HISS predicts that rubidium tellurite (P321, No. 150) ((0001) biaxial strain, ε = -0.75%) has a volume of 22.7 Å³/atom. Experimentally, unstrained Rb2TeO3 (C2/m) has a volume of 22.73 Å³/atom (diffraction). DFT (r2SCAN) gives MnCr2SnO6 (R3) a lattice constant a of 5.169 Å, a lattice constant c of 13.82 Å, a density of 5.821 g/cm³ and a mean distance to the nearest neighbour of 1.993 Å. DFT (r2SCAN) predicts that Zr2CrN (P-3m1, No. 164) has a formation energy of -0.77 eV/atom. SevenNet-l3i5 (machine-learned potential) gives Nb5Ni (P4/mmm, No. 123) a bulk modulus of 170 GPa. HSE12s predicts that Zn2Si (Fm-3m, No. 225) has a lowest optical phonon at the zone centre (negative if imaginary) of 138.3 cm⁻¹. DFT (PBEsol) gives Ta5Ru3 (P4/mmm, No. 123) a volume of 16.0 Å³/atom. TPSS predicts that LiYSSe (R3m, No. 160) has an electron effective mass of 0.44 m_e. DFT (r2SCAN) predicts that BaPbSe2 (R-3m, No. 166) has a volume of 33.0 Å³/atom. DFT (r2SCAN) gives L12 Mn3Pt a volume of 15.2 Å³/atom. In the lab, it shows a volume of 14.08 Å³/atom (diffraction). DFT (r2SCAN) predicts that MgHgS2 (Cm, No. 8) has a computed smallest direct gap of 1.486 eV. DFT (PBEsol) predicts that Ni2Sn (P4/nmm, No. 129) has a resistivity times mean free path, ρλ (in the basal plane) of 12.21 10⁻¹⁶ Ω m², a resistivity times mean free path, ρλ (along c) of 11.12 10⁻¹⁶ Ω m², a Poisson's ratio (Hill average) of 0.349, a longitudinal speed of sound in a polycrystal of 4.893 km/s, a transverse speed of sound in a polycrystal of 2.353 km/s and an elastic Debye temperature of 327.1 K. PET-MAD-S 1.6 (machine-learned potential) gives Sc2Pd2ZnAu (Amm2, No. 38) a lowest optical phonon at the zone centre (negative if imaginary) of 16.55 cm⁻¹. GFN1-xTB (tight binding) predicts that Sn4GeSi3 (Cm) has a shear modulus (Hill average) of 21.23 GPa, a Young's modulus (Hill average) of 57.44 GPa, a highest zone-centre vibration of the computed cell of 353.8 cm⁻¹, an energy of mixing from Ge5Si3 and Sn5Si3 in the Cm structure of -50.29 meV/atom, a Poisson's ratio (Hill average) of 0.353 and a Vickers hardness (empirical estimate) of 3.206 GPa. DFT (r2SCAN) predicts that CsKAs2O4 (C2, No. 5) has a formation energy of -1.55 eV/atom. DFT (r2SCAN) predicts that Ta2NbSi (Ama2, No. 40) ((010) biaxial strain, ε = +0.5%) has a longest distance from Nb to its first shell of neighbours of 3.165 Å and a strain normal to the (010) plane of -0.496 %. optB88-vdW predicts that HfRu2Ga (Immm, No. 71) has a density of states within about 0.4 eV of the Fermi level of 0.861 states/eV per atom.